Simulation summary

monoclinic GaB₂N₂As in Cm by DFT (LDA) → frequency of the lowest Γ-point optical mode (negative values denote imaginary frequencies) 149.4 1/cm
C in R-3m by rev-vdW-DF2 → frequency of the lowest Γ-point optical mode (negative values denote imaginary frequencies) 14.13 1/cm
orthorhombic ZrPtSi₂ in Pmn2₁ by PET-MAD-S 1.6 (machine-learned potential) → frequency of the lowest Γ-point optical mode (negative values denote imaginary frequencies) 101.9 1/cm
InTiF4 in P-43m by DFT-PBE (remark: doubtful) → frequency of the lowest Γ-point optical mode (negative values denote imaginary frequencies) -596.4 1/cm
monoclinic magnesium metasilicate in C2/m by DFT-PBE → frequency of the lowest Γ-point optical mode (negative values denote imaginary frequencies) 145.4 1/cm, direction-averaged optical dielectric constant 2.925, mean long-wavelength refractive index 1.710 [measured: MgSiO3 (Pbca): electronic permittivity = 2.66 (along c, 60 K, polarised infrared reflectance); MgSiO3 (phase not stated): refractive index = 1.65 (at 589 nm)]
cubic MnCoAlSi in F4̄3m by DFT-PBEsol → frequency of the lowest Γ-point optical mode (negative values denote imaginary frequencies) 248.8 1/cm
AlB2P2As in Imm2 by PET-OMat-S+D3(BJ) (machine-learned potential) → frequency of the lowest Γ-point optical mode (negative values denote imaginary frequencies) 130.6 1/cm
trigonal ordered AlAs₀.₅Sb₀.₅ in P3m1 by DFT-PBEsol → frequency of the lowest Γ-point optical mode (negative values denote imaginary frequencies) 51.81 1/cm
monoclinic RuNiSi₄ in C2/m by MACE-MPA-0 (machine-learned potential) → frequency of the lowest Γ-point optical mode (negative values denote imaginary frequencies) 81.91 1/cm
Li2Ag2Cl3Br in R3m by DFT-PBEsol → frequency of the lowest Γ-point optical mode (negative values denote imaginary frequencies) 35.52 1/cm
HfTiN2 in P4/nmm by PET-OMAD-S (machine-learned potential) → frequency of the lowest Γ-point optical mode (negative values denote imaginary frequencies) 110.8 1/cm
orthorhombic CuNi₃Sn₂ in Immm by MACE-MPA-0 (machine-learned potential) → frequency of the lowest Γ-point optical mode (negative values denote imaginary frequencies) 80.66 1/cm
monoclinic HfTi₂NbN₄ in C2/m by DFT-PBEsol → frequency of the lowest Γ-point optical mode (negative values denote imaginary frequencies) 121.0 1/cm
tetragonal MnFeNi₂ in I4̄m2 by PET-OMat-S (machine-learned potential) (remark: not the ground state) → frequency of the lowest Γ-point optical mode (negative values denote imaginary frequencies) 205.3 1/cm
orthorhombic AgCuAl₂ in Imm2 by PET-MAD-S 1.6 (machine-learned potential) → frequency of the lowest Γ-point optical mode (negative values denote imaginary frequencies) 93.32 1/cm
W4S7Te in Cm by PET-MAD-S 1.6+D3(BJ) (machine-learned potential) → frequency of the lowest Γ-point optical mode (negative values denote imaginary frequencies) 118.3 1/cm
rhombohedral InAlS₃ in R3c by SevenNet-0 (machine-learned potential) → frequency of the lowest Γ-point optical mode (negative values denote imaginary frequencies) 73.09 1/cm
orthorhombic Ga₂AlAs₂Sb in Imm2 by PET-OMAD-S (machine-learned potential) → frequency of the lowest Γ-point optical mode (negative values denote imaginary frequencies) 63.43 1/cm
Bi3SbSe2Te4 in Cm by DFT-PBEsol → frequency of the lowest Γ-point optical mode (negative values denote imaginary frequencies) 34.41 1/cm
trigonal ordered Hg₀.₅Zn₀.₅Se₀.₅Te₀.₅ in P3m1 by DFT (LDA) → frequency of the lowest Γ-point optical mode (negative values denote imaginary frequencies) 21.38 1/cm
Mg2SnBr6 in C2/m by PET-OMat-S+D3(BJ) (machine-learned potential) → frequency of the lowest Γ-point optical mode (negative values denote imaginary frequencies) 38.84 1/cm
trigonal ordered Mg₀.₂₅Cd₀.₂₅Zn₀.₅S in P3m1 by DFT-PBEsol → frequency of the lowest Γ-point optical mode (negative values denote imaginary frequencies) 41.54 1/cm, direction-averaged optical dielectric constant 5.593
IrCoCdSi in P4mm by DFT-PBEsol → frequency of the lowest Γ-point optical mode (negative values denote imaginary frequencies) 86.97 1/cm
monoclinic ordered W₀.₅Mo₀.₅Si₂ in C2/m by DFT-PBE → frequency of the lowest Γ-point optical mode (negative values denote imaginary frequencies) 154.0 1/cm